{"compound": "Sb2AlP2As", "space_group": "P-3m1", "method": "DFT-PBEsol", "elastic stiffness c33 [GPa]": 129.3, "elastic stiffness c44 [GPa]": 61.29, "isotropic Poisson ratio (VRH)": 0.297, "vL (polycrystal) [km/s]": 5.059, "polycrystalline shear wave velocity [km/s]": 2.718, "elastic-constant Debye temperature TD [K]": 330.8}
{"compound": "germanium diselenide (GeSe2)", "space_group": "P63mc", "method": "r2SCAN+rVV10", "lowest Γ-point phonon frequency excluding acoustic modes (imaginary reported as negative) [cm-1]": 24.02}
{"compound": "NaInSi", "space_group": "P4/nmm", "method": "DFT-PBEsol", "D(E) averaged from about 0.2 eV below to about 0.2 eV above EF [states/eV per atom]": 0.162}
{"compound": "ZrGa2Al3", "space_group": "P-4m2", "method": "DFT (LDA)", "D(E) averaged from about 0.2 eV below to about 0.2 eV above EF [states/eV per atom]": 0.385}
{"compound": "LaAg2GeSi", "space_group": "I4mm", "system": "+2.4% biaxial (001) strain at constant perpendicular cell length", "method": "DFT-r2SCAN", "average nearest-neighbor distance [angstrom]": 2.685, "minimum first-shell distance around Ge [angstrom]": 2.417, "longest Ge–neighbour distance in the first coordination sphere [angstrom]": 2.731}
{"compound": "Ca3Zn", "space_group": "Pm-3m", "method": "DFT-r2SCAN", "remark": "doubtful", "Fermi velocity averaged over the Fermi surface [10⁵ m/s]": 2.962}
{"compound": "Ag2SnPbBr6", "space_group": "Cm", "method": "DFT-PBEsol", "volume per atom [Å³ per atom]": 35}
{"compound": "La3YO", "space_group": "Pm-3m", "system": "under 1.5 GPa pressure", "method": "DFT-HSE06", "calculated electronic band gap [eV]": 0.0}
{"compound": "Ba4BiCl5", "space_group": "Immm", "method": "DFT-PBEsol", "ΔEf [eV atom⁻¹]": -2.2}
{"compound": "La2TiNbGe2", "space_group": "P-4m2", "system": "(001) plane strained biaxially by -1%", "method": "MACE-MPA-0 (machine-learned potential)", "remark": "without LO-TO splitting", "maximum zone-center phonon frequency (no LO-TO splitting) [cm-1]": 202}
{"compound": "MgCo2B2", "space_group": "I4/mmm", "method": "DFT-PBEsol", "incompressibility [GPa]": 198}
{"compound": "Hg3Te2I2", "space_group": "I213", "method": "DFT-r2SCAN", "remark": "without LO-TO splitting", "maximum zone-center phonon frequency (no LO-TO splitting) [cm-1]": 175}
{"compound": "BaCaAuSb", "space_group": "F-43m", "method": "WC", "calculated electronic band gap [eV]": 0.4}
{"compound": "SiC3N4", "space_group": "Pm", "method": "r2SCAN+D3(BJ)", "harmonic mean of the directional hole effective masses [m_e]": 0.702, "highest Γ-point phonon frequency of the simulation cell [cm-1]": 1265, "mixing energy relative to CN and SiN in the Pnnm structure [meV atom⁻¹]": 231.7}
{"compound": "Sb4O2S2TeSe", "space_group": "Cm", "method": "DFT-PBEsol", "calculated minimum direct energy gap [eV]": 0.605}
{"compound": "lithium zinc phosphate (LiZnPO4)", "space_group": "I-4", "method": "DFT-PBEsol", "elastic-constant Debye temperature TD [K]": 425.2}
{"compound": "tin triphosphide (SnP3)", "space_group": "Pmm2", "method": "DFT-PBEsol", "remark": "doubtful", "Fermi velocity averaged over the Fermi surface [10⁵ m/s]": 5.995}
{"compound": "cubic cadmium sulfide", "space_group": "F-43m", "method": "PET-MAD-S 1.6 (machine-learned potential)", "polycrystalline shear modulus in the Voigt-Reuss-Hill approximation [GPa]": 14.34, "E_Hill [GPa]": 39.87, "elastic stiffness c11 [GPa]": 69.96, "elastic stiffness c12 [GPa]": 55.57, "elastic stiffness c44 [GPa]": 22.69, "isotropic Poisson ratio (VRH)": 0.390, "experiment": "CdS (P63mc): shear modulus = 15 GPa, Young's modulus = 45 GPa, Poisson's ratio = 0.364 (isotropic average of measured elastic constants)"}
{"compound": "NiIn4Cu2", "space_group": "I4/mmm", "method": "vdW-DF-cx", "remark": "doubtful: it includes the strain energy of another functional's geometry", "ΔEf [eV atom⁻¹]": 0.0}
{"compound": "SnPbSi2O8", "space_group": "Cmmm", "system": "using the SnGeSi2O8 cell parameters", "method": "DFT-HSE06", "calculated minimum direct energy gap [eV]": 4.163}
{"compound": "Li2ZnSiS2Te2", "space_group": "C2", "method": "DFT-HSE06", "D_calc [g/cm3]": 3.777, "average nearest-neighbor distance [angstrom]": 2.338, "lattice constant a [angstrom]": 13.03, "lattice parameter b [angstrom]": 5.682, "c-axis length [angstrom]": 5.509, "β angle of the conventional unit cell [deg]": 113.1}
{"compound": "ordered Al0.5Ga0.5AsO4", "space_group": "I-4m2", "method": "HLE17", "harmonic mean of the directional hole effective masses [m_e]": 2.025}
{"compound": "La3Bi6SbAs2", "space_group": "C2/m", "system": "+1% biaxial strain in the (010) plane", "method": "DFT-r2SCAN", "lattice constant a [angstrom]": 12.71, "lattice parameter b [angstrom]": 6.581, "c-axis length [angstrom]": 8.577, "D_calc [g/cm3]": 9.071, "average nearest-neighbor distance [angstrom]": 3.252, "minimum first-shell distance around As [angstrom]": 3.193}
{"compound": "BaAg2SiSe4", "space_group": "I-42m", "system": "(001) plane strained biaxially by +1.5%", "method": "PET-OMAD-S (machine-learned potential)", "lowest Γ-point phonon frequency excluding acoustic modes (imaginary reported as negative) [cm-1]": -38.19}
{"compound": "BaPb3Se4", "space_group": "Cmmm", "method": "PET-MAD-S 1.6 (machine-learned potential)", "incompressibility [GPa]": 46}
{"compound": "LiBiF4", "space_group": "I41/amd", "method": "SevenNet-l3i5 (machine-learned potential)", "volume per atom [Å³ per atom]": 14, "experiment": "LiBiF4 (I41/a): volume = 13.25 Å³/atom (diffraction)"}
{"compound": "ordered Mg0.6Zn0.4Te", "space_group": "I-4m2", "method": "DFT-HSE06", "calculated electronic band gap [eV]": 2.6}
{"compound": "silicon diselenide (SiSe2)", "space_group": "I-42d", "system": "under 6 GPa pressure", "method": "DD-RSH-CAM", "calculated electronic band gap [eV]": 2.7, "experiment": "SiSe2 (phase not stated) at ambient pressure: band gap = 2.4 eV"}
{"compound": "ZrMoSi", "space_group": "Fmmm", "method": "DFT (LDA)", "remark": "doubtful: it includes the strain energy of another functional's geometry", "ΔEf [eV atom⁻¹]": -0.6}
{"compound": "ordered AlP0.5As0.5", "space_group": "R3m", "system": "(0001) plane strained biaxially by +1.5%", "method": "DFT-HSE06", "calculated electronic band gap [eV]": 2.1}
{"compound": "HgBeZn2S2Se2", "space_group": "P2", "system": "strained +4.5% in shear between [001] and [010]", "method": "PET-MAD-S 1.6 (machine-learned potential)", "lowest Γ-point phonon frequency excluding acoustic modes (imaginary reported as negative) [cm-1]": 45.12}
{"compound": "KCu2SbSe4", "space_group": "I-42m", "method": "BEEF-vdW", "volume per atom [Å³ per atom]": 28}